Calculated properties

Compound; Symmetry; Case; Theory; Remark; Result; measured
face-centered cubic Ru; -; neutral H interstitial, 27-atom cell, from the pure elements; DFT (PBE); -; defect formation energy 0.2 eV; -
MnWO4 (manganese tungsten oxide); P2/c, #13; (001) facet, 5.0 Å film; DFT (PBEsol); -; IP 5.8 eV; -
Si3Ge2Sn; P3m1, #156; -; SevenNet-l3i5 (machine-learned potential); -; E_form 0.1 eV/atom; -
HfZrGe2Si2N8; Pm, #6; -; PET-OMat-S+D3(BJ) (machine-learned potential); -; atomic volume 13 Å^3/atom; -
HfTiN2 (hafnium titanium nitride); Pmmn, #59; (010) facet, 8.8 Å film; PW91; -; work function 2.4 eV; -
SnSi2Ge3; Imm2, #44; (010) facet, 12.1 Å film, hydrogen-capped; DFT (PBE); doubtful: it includes the strain energy of another functional's geometry; surface formation energy with respect to the bulk and H2 molecules 0.243 J/m^2; -
TaReSi4 (tantalum rhenium silicide); C2/m, #12; -; vdW-DF2; -; average DOS within approximately ±0.2 eV of the Fermi level 0.200 states/eV per atom; -
PdPt3SiGe3; I4mm, #107; -; PW91; -; average DOS within approximately ±0.4 eV of the Fermi level 0.209 states/eV per atom; -
Sr2HfRuO6 (strontium hafnium ruthenium oxide); I4/m, #87; substitutional F on the O site (6-fold site), 16.7% F; DFT (PBE); -; "total spin magnetic moment of the cell 0.998 Bohr magnetons; highest spin magnetic moment among all atomic sites 0.739 Bohr magnetons"; -
delta-CdI2O6; -; isolated sheet, 1 layer; PBE+D3(BJ); -; EA 2.9 eV; -
Sb4S4BrI3; Pm; neutral I-on-S antisite (site 3 of 4), 24-atom cell, from the pure elements; DFT-LDA; doubtful: it includes the strain energy of another functional's geometry; defect formation energy 0.8 eV; -
InBP2; R3m, #160; (11-20) facet, 7.4 Å film; revPBE+D3(BJ); -; IP 4.9 eV; -
SrPtGe3 (strontium platinum germanide); I4mm, #107; neutral Sr-site vacancy, 25-atom cell, from the pure elements; MACE-MPA-0 (machine-learned potential); -; defect formation energy 2.9 eV; -
Sr2TiSnO6 (strontium titanium tin oxide); P4/mbm, #127; (100) facet, 11.3 Å film; rigid-ion Morse (force field); -; γ_surf 1.7 J/m^2; -
rock-salt RbH; Fm-3m, #225; neutral Cu interstitial, 32-atom cell; DFT (PBE); -; "computed widest gap in the density of states around E_F 1.724 eV; computed HOMO-LUMO gap 0.000 eV"; undoped RbH (Fm-3m): band gap 4.91 eV (powder, optical transmission)
Ga2SeS; P63mc, #186; isolated sheet, 3 layers; DFT (PBE); doubtful; EA 4.5 eV; -
intermetallic Ag3Au2CuSn6; R-3, #148; -; PET-OMAD-S (machine-learned potential); -; atomic volume 22 Å^3/atom; -
HfZrC2 (hafnium zirconium carbide); P4/mmm, #123; neutral Zr-site vacancy, 32-atom cell, from the pure elements; PET-MAD-S 1.6 (machine-learned potential); -; defect formation energy 9.0 eV; -
Hf2V2TiN5; Immm; -; DFT (PBEsol); -; E_form -1.5 eV/atom; -
Pb2SSe; P4mm, #99; (110) facet, 15.3 Å film; r2SCAN meta-GGA; -; EA 3.5 eV; -
RuNiSi4; C2/m; -; DFT (PBE); -; "cell length a 12.56 Å; b lattice parameter 3.840 Å; cell parameter along the c axis 7.005 Å; density 5.370 g/cm3; average distance from each atom to its closest neighbor 2.345 Å; conventional-cell β 95.21 degrees"; -
t-HfO2; -; substitutional F on the O site, under -3% of biaxial strain in the (001) plane, 6.25% F; DFT (PBEsol); doubtful: the moment doesn't fit the electron count, so bands are partly filled on this k-mesh; "total spin magnetic moment of the cell 0.631 Bohr magnetons; highest spin magnetic moment among all atomic sites 0.108 Bohr magnetons"; -
TaWMo2S8 (tantalum tungsten molybdenum sulfide); Pmm2, #25; -; DFT-LDA; -; average DOS within approximately ±0.4 eV of the Fermi level 0.280 states/eV per atom; -
WZ InP; -; neutral native P interstitial, 36-atom cell; DFT-LDA; doubtful: the moment doesn't fit the electron count, so bands are partly filled on this k-mesh; "total spin magnetic moment of the cell 0.545 Bohr magnetons; highest spin magnetic moment among all atomic sites 0.184 Bohr magnetons"; -
BiSb3SeTe5; Cm, #8; -; PBE+D3(BJ); -; "cell length a 19.98 Å; b lattice parameter 4.256 Å; cell parameter along the c axis 7.371 Å; density 6.894 g/cm3; average distance from each atom to its closest neighbor 3.011 Å; conventional-cell β 97.13 degrees"; -
Pt2SSe3; P2/m; sheet, 2 layers; rev-vdW-DF2; -; EA 4.9 eV; -
Si; -; (001) facet, 16.3 Å film, hydrogen-capped; DFT (PBEsol); -; EA 4.0 eV; -
fluorite EuF2; -; -; HSE03; -; highest spin magnetic moment among all atomic sites 6.734 Bohr magnetons; -
TaNI; P3m1, #156; -; PBE+D3(BJ); -; average DOS within approximately ±0.4 eV of the Fermi level 0.493 states/eV per atom; -
CaF2-type CoSi2; -; (111) facet, 12.3 Å film; DFT (PBE); doubtful: it includes the strain energy of another functional's geometry; γ_surf 1.6 J/m^2; -
defect chalcopyrite MnGa2S4; -; neutral Ga-site vacancy (site 2 of 2), 35-atom cell; RPBE; -; "total spin magnetic moment of the cell 22 Bohr magnetons; highest spin magnetic moment among all atomic sites 4.474 Bohr magnetons"; -
alpha-MnS; Fm-3m, #225; (001) facet, 20.4 Å film; DFT (PBE); not the ground state; net magnetic moment μ 2.3 Bohr magnetons per atom; -